First-principles data

According to r2SCAN+U, K5CaNi6O12 (potassium calcium nickel oxide) (No. 1) has an incompressibility of 63 GPa.
According to r2SCAN, CsCu3O2 (cesium copper oxide) (No. 164) has an incompressibility of 21 GPa.
At the r2SCAN level, Ta4CN3 (Pm-3m) shows an incompressibility of 351 GPa.
According to r2SCAN, Y3CCl3 (I4132) has an incompressibility of 58 GPa.
According to r2SCAN+rVV10, Hg3Mo8Se16 (mercury molybdenum selenide) (No. 164) has an incompressibility of 42 GPa.
According to r2SCAN, nickel sulphate (No. 63) has an incompressibility of 95 GPa.
According to r2SCAN, TiO2 (Pbcn) has an incompressibility of 224 GPa. As measured, TiO2 (rutile, P42/mnm) has a bulk modulus of 211.5 GPa (adiabatic).
At the r2SCAN level, AgAlCuSe4Zn (No. 82) shows an incompressibility of 65 GPa.
According to r2SCAN, ScMnFe4 (F-43m) has an incompressibility of 110 GPa.
At the r2SCAN level, BC4Zr5 (No. 87) shows an incompressibility of 215 GPa.
According to r2SCAN, O6Re2Si (No. 162) has an incompressibility of 335 GPa.
According to r2SCAN+rVV10, BiCd2I4Sb (No. 10) has an incompressibility of 19 GPa.
According to r2SCAN, intermetallic VFe6Co (No. 139) has an incompressibility of 174 GPa.
According to r2SCAN+U, double perovskite CoO6Sr2Te has an incompressibility of 139 GPa.
According to r2SCAN, GaGeN3Zn (No. 4) has an incompressibility of 190 GPa.
At the r2SCAN level, ilmenite-type calcium tin oxide shows an incompressibility of 138 GPa. Experimentally, CaSnO3 (Pnma) has a bulk modulus of 167.2 GPa (powder, ultrasonic interferometry).